Compound  Space group  System  Functional  Result  measured
Cs7CuPt4Br8Cl16  Cm  -  HSEsol  calculated band gap Eg 1.9 eV  -
AgTa3V2O13  P1  -  r²SCAN+rVV10  mean atomic volume 14 Å^3/atom  -
NbSbO4  Pnna  -  HSE  calculated minimum direct band gap 3.75 eV; calculated E_gap with SO coupling 3.55 eV  NbSbO4 (Pna21): band gap 3.1 eV (powder)
Ag3Al5S9  P1  -  r²SCAN  G 21 GPa; Young modulus 55 GPa  -
LiBi3O3SIF  P21/m  -  HSE  calculated band gap Eg 1.6 eV  -
Mg5Cr7O16  C2221  -  r²SCAN  ΔE vs. competing phases 3 meV per atom  -
CaSn2O4  Imma  -  r²SCAN  bulk elastic modulus 77 GPa  -
LiFe4B4  P42/n  -  r²SCAN  enthalpy of formation -0.1 eV per atom  -
La2Ir  Pnma  (1 0 1) face  r²SCAN  work function φ 2.7 eV  -
Sn2Se3  P21/m  -  r²SCAN+rVV10  magnetization M 0.0 Bohr magnetons per atom  -
V5S6  C2/m  (0 0 1) face  r²SCAN  surface energy γ 0.5 J/m²  -
Ti3Nb3Pb2B  P-62m  -  GGA-PBEsol  bulk elastic modulus 122 GPa  -
WMn3B4  Pm  -  r²SCAN  G 188 GPa; Young modulus 452 GPa  -
Sc2Sn3Br12  Ia-3d  -  r²SCAN+rVV10  mean atomic volume 29 Å^3/atom  -
Ti3O2N2  Cmmm  (0 1 0) face  r²SCAN  r2SCAN molecular adsorption energy of NH3 -1.12 eV  -
Na8Au2Te5Cl30  P-1  -  r²SCAN+rVV10  mean atomic volume 27 Å^3/atom  -
CsAg2I3  P-4m2  -  r²SCAN+rVV10  hydrogenic acceptor binding energy 349.41 meV; hydrogenic acceptor radius 3.4 Å; ionisation energy of a hydrogen-like donor 101.81 meV; orbit radius of a donor electron in the hydrogenic model 11.5 Å; static dielectric constant for point-charge screening 6.5  -
Li2CaMgAl2N4  Pc  -  r²SCAN  G 67 GPa; Young modulus 166 GPa  -
Li15IrNb2O15  C2/m  -  r²SCAN  calculated band gap Eg 0.5 eV  -
Sr16Bi8Sc6InRhO48  P-1  -  r²SCANh  calculated E_gap with SO coupling 1.98 eV; mass density 6.58 g/cc; ΔE vs. competing phases 4 meV per atom  -
Ba12Sr4Ca7BeMo8O48  Cm  -  HSE  mass density 5.51 g/cc; ΔE vs. competing phases 26 meV per atom  -
Ta2V3S8  C2/m  (1 1 -1) face  r²SCAN  surface energy γ 0.6 J/m²  -
TaNb2GeC2  P63/mmc  no spin  r²SCAN  mean atomic volume 13 Å^3/atom  -
TiV2Mn2  I4/mmm  (1 0 5) face  r²SCAN  work function φ 4.6 eV  -
AgSn3Te4  Pm-3m  -  r²SCAN  enthalpy of formation -0.2 eV per atom  -
GaAl6Sb7  I-4m2  -  r²SCAN+rVV10  enthalpy of formation -0.2 eV per atom  -
Li2PbO2  I4/mmm  -  r²SCAN  mean atomic volume 11 Å^3/atom  -
CuAlHf2N4  P3m1  -  r²SCAN  G 76 GPa; Young modulus 204 GPa  -
MgF2  P2/m  -  r²SCAN+rVV10  G 35 GPa; Young modulus 87 GPa  MgF2 (P42/mnm): shear modulus 54.7 GPa, Young's modulus 115 GPa
ScNiCu  I4mm  -  r²SCAN  mass density 6.49 g/cc; E_coh per atom 4.44 eV per atom; Fermi-level density of states 0.704 per eV per atom  -
HgAl2SiAs4  I-42m  -  r²SCAN+rVV10  magnetization M 0.0 Bohr magnetons per atom  -
Cu2ZnSnS4  I-4  -  HSE  mean atomic volume 20 Å^3/atom  volume 20.02 Å³/atom (293 K, diffraction)